When substitutional zinc on the aluminum site (ZnAl) (site 1 of 2) in TiCoAl [P6_3/mmc] (1 out of 12) is calculated with PBEsol (remark: doubtful: the average over energy may be far from the value at the Fermi level itself, and can even change the other way), the DOS near EF (about ±0.4 eV) is 0.409 states/eV per atom.

We ran rVV10 on Ni2Nb4S8TeSe3 [P1] and found that its calculated bandgap is 0.00 eV.

We ran PBEsol on a neutral vacancy on the aluminum sublattice (VAl) in NbPd5Al [P4/mmm] (supercell of 28 atoms) and found that its DOS near EF (about ±0.4 eV) is 0.257 states/eV per atom.

We ran PBEsol on Ba3ZrRu2O9 [P63/mmc] and found that its E_f is -2.41 eV/atom.

We ran HSE06 on substitutional antimony on the lead site (SbPb) in PbHfO3 (lead hafnium oxide) [P2_1/m] (12.5% Sb-doped) and found that its calculated largest spacing between adjacent energy levels near the Fermi level is 2.879 eV and its calculated occupied-unoccupied gap is 0.000 eV. Experimentally, undoped PbHfO3 (perovskite, Pbam) has a band gap of 3.4 eV (optical measurement).

When Te substituting for S (next to 1 In, 1 Mg and 2 Sc) in MgScInS4 [Imma] (1 in 16) is calculated with HSE06 (remark: doubtful: it includes the strain energy of another functional's geometry), the substitutional energy is 1.41 eV.

We ran r2SCAN on BaMn3O6 [C2/m] (remark: not the ground state) and found that its DOS near EF (about ±0.4 eV) is 0.159 states/eV per atom, its spin polarization near the Fermi level is 99.51 % and its highest spin moment of any atom is 3.349 μB.

When substitutional iron on the nickel site (FeNi) (site 1 of 2) in Ti6Ni7Al16 [Fm-3m] (1 out of 7) is calculated with r2SCAN, the DOS near EF (about ±0.4 eV) is 0.458 states/eV per atom.

When a (001)-cut slab of HfNb6Mo2 (approximately 9 Å thick, indexed in the ordered unit cell, with V on the outermost Nb sites) is calculated with MS-B86bl, the E_vac − EF is 3.60 eV.

When substitutional lead on the silver site (PbAg) in Ti3Ag2 [I4/mmm] (1 out of 18) is calculated with r2SCAN (remark: doubtful: the cells may differ in a second way, such as a distortion that only some of them made, so their differences needn't come from the stated change), the substitutional energy is -0.05 eV.

We ran r2SCAN on the (110) surface plane of In2AlP3 [Cmc2_1] (11.9 Å thin film) and found that its E_vac − E_CBM is 3.65 eV.

We ran PBEsol on substitutional sulfur on the chlorine site (SCl) in a sheet of TlOCl (thallium(III) oxychloride) (1 out of 8) and found that its calculated occupied-unoccupied gap is 0.070 eV.

We ran SevenNet-0 (machine-learned potential) on the (11-20) surface of FeCo3Ni2 [P3m1] (6.1 Å film) and found that its surface energy σ is 2.10 J m⁻².

We ran BEEF-vdW on Mg4La5Al [P4/mmm] and found that its DOS near EF (about ±0.2 eV) is 1.103 states/eV per atom.

We ran HSE12 on a sheet of Zr4SnSe10 and found that its E_vac − E_CBM is 5.22 eV.

When Cd4HgS4Se [R3m] is calculated with HSE06, the calculated smallest valence-to-conduction band gap at the same k-point is 1.337 eV.